ordered W₀.₅Mo₀.₅S₂ in R3m | rVV10 | calculated band gap 0.80 eV [expt.: W0.5Mo0.5S2 (R3m): band gap 2.2 eV (nanostructure, 1 layer, 295 K, scanning tunnelling spectroscopy)]